First-principles data

1. CrB-type CaSi: r²SCAN, from the Fermi surface average plasma frequency ω_p 2.71 eV
2. HgNbO3 (#147): r²SCAN+rVV10 atomic volume 18.1 A^3/atom
3. ordered Ba0.5Sr0.5Mg2 (#186), wavelength: 633, thickness: 10: DFT-PBE chroma in the L*a*b* color space 1, solar absorptance α_s (flat surface) 28 %, T_vis (daylight, 10 nm thick film) 38 %, bandwidth of hyperbolic dispersion 0.00 eV, variation of reflectance R with polarisation at 633 nm 5 points
4. Bi2HgTe4 (#166): vdW-DF-cx atomic volume 31.9 A^3/atom
5. ZnSb2 (#98): DFT-HSE06 calculated energy gap 0.00 eV
6. monoclinic BaCO3 (#11): DFT-r2SCAN magnetization M 0.00 μB/atom
7. Nb2Te6I (#14): r²SCAN+rVV10 atomic volume 31.2 A^3/atom
8. PbBi2Te2Se2 (#166): r²SCAN+rVV10 (remark: without LO-TO splitting) highest phonon wavenumber at q = 0 (without LO–TO splitting) 160 cm^-1
9. MgAu2SnS4 (#121): r²SCAN with spin-orbit coupling signed inversion gap at the r2SCAN level (positive if normal, negative if inverted) -0.12 eV
10. KNbTeO6 (#62): DFT-r2SCAN optical permittivity ε_opt 3.93, frequency of the lowest-lying optical mode -95 cm^-1, maximum phonon frequency ω_max at Γ (with NAC) 917 cm^-1, largest principal refractive index 2.08, maximum principal value of the niobium Born effective charge tensor 10.17 e
11. CaMg2N2 (#164): DFT-r2SCAN hole effective mass in the heaviest direction 1.99 mₑ, separation ΔE between the top valence band and the next lower band at the hole band edge 0.07 eV, minimum direct CB1–CB2 splitting near the CBM 2.16 eV, smallest separation ΔE_min to the next band for near-edge hole states 0.00 eV, magnitude of the exchange splitting of the conduction band edge 0.00 eV, magnitude of the exchange splitting of the valence band edge 0.00 eV
12. BaCd2I6 (#13): r²SCAN+rVV10 static dielectric constant ε_0 8.0
13. ThHfN2F2 (P21): DFT-HSE06 E_hull (compound itself excluded from the hull) 47 meV/atom
14. Mg2Hg2Al (#107): r²SCAN, for the best-conducting or the mean polarisation lowest plasmon energy ħω_p (highest-conductivity or averaged polarization) 10.64 eV
15. ordered In0.25Ga0.75As0.25P0.75 (#25): a calculation of effective masses (r²SCAN on HSE06's structure, without spin-orbit coupling) (remark: or more) hole effective mass in the heaviest direction 50 mₑ
16. Cs2MgI4 (#139): r²SCAN+rVV10 pressure coefficient of the mean refractive index 38.11 10⁻³ per GPa, maximum acousto-optical figure of merit n⁶p²/(ρv³) for longitudinal sound waves 45 10⁻¹⁵ s³/kg, max. Brillouin FOM (n⁷p²/ρv) 437.4 10⁻⁹ m² s/kg
17. Dy2OS2 (Pnma): Boltzmann equation in r²SCAN off-diagonal share of the lattice thermal conductivity at 300 K from r2SCAN Boltzmann transport 3 %, BTE-calculated mean phonon thermal conductivity κ_ph at 300 K using the r²SCAN functional 4.37 W/mK, lattice thermal conductivity anisotropy κ_max/κ_min at 300 K (r2SCAN) 3.1, lattice thermal conductivity along the least conductive direction at 300 K (r2SCAN) 2.25 W/mK, mean relative phonon linewidth at 300 K (r2SCAN) 1.6 %
18. HfAuAl (P-62m): DFT-r2SCAN E_hull (compound itself excluded from the hull) -32 meV/atom, density of states at the Fermi energy 0.28 per eV per atom
19. CsCu3Se2 (#164): the Bethe-Salpeter equation (on r²SCAN's bands) S_1 exciton binding energy (BSE) 0.506 eV, energy of the first bright exciton relative to the lowest singlet exciton 0.000 meV, total oscillator strength of the lowest bright exciton 3.03 per nm³, lowest bright exciton oscillator strength for optimally polarised light 4.5 per nm³, singlet–triplet exchange splitting of the lowest exciton 64.6 meV
20. AgCuTeBr6 (#146): r²SCAN+D4 atomic volume 29.3 A^3/atom
21. TiWC2 (#194): DFT-r2SCAN atomic volume 10.5 A^3/atom
22. SrZrV2O8 (#82): DFT-r2SCAN crystallographic density D_x 4.79 g/cm^3, E_hull (compound itself excluded from the hull) 53 meV/atom, E_coh per atom 6.31 eV atom⁻¹
23. Pt4CuAl7 (#215): r²SCAN, for the best-conducting or the mean polarisation lowest plasmon energy ħω_p (highest-conductivity or averaged polarization) 17.33 eV
24. Na2ZnBr4 (Pmn21): DFT-PBEsol atomic volume 29.9 A^3/atom; vs lab value: Na2ZnBr4 (Pnma): volume 29.81 Å³/atom (diffraction)
25. Li2Cu3Al (#166): isotropic Eliashberg theory in PBEsol superconducting critical temperature T_c from the isotropic Eliashberg equations 0.0 K
26. arsenopyrite-type RuSbTe: r²SCAN+rVV10 static dielectric constant ε_0 29.8
27. TiTa2Re (#225): DFT-r2SCAN root mean square Fermi velocity 4.55 10⁵ m/s
28. ZrTi2S6 (#162): DFT-r2SCAN (remark: without LO-TO splitting) highest phonon wavenumber at q = 0 (without LO–TO splitting) 357 cm^-1
29. TiOF (#59): rev-vdW-DF2 E_form -3.18 eV atom⁻¹
30. Cd(OH)2 (P21): DFT-HSE06 calculated min. direct gap 3.43 eV
31. Sc2InH2 (#139): DFT-r2SCAN crystallographic density D_x 4.86 g/cm^3, E_hull (compound itself excluded from the hull) -29 meV/atom, E_coh per atom 3.72 eV atom⁻¹, density of states at the Fermi energy 0.28 per eV per atom
32. Li7RhPbSi (#38): DFT-r2SCAN crystallographic density D_x 4.00 g/cm^3, E_coh per atom 2.74 eV atom⁻¹, density of states at the Fermi energy 0.335 per eV per atom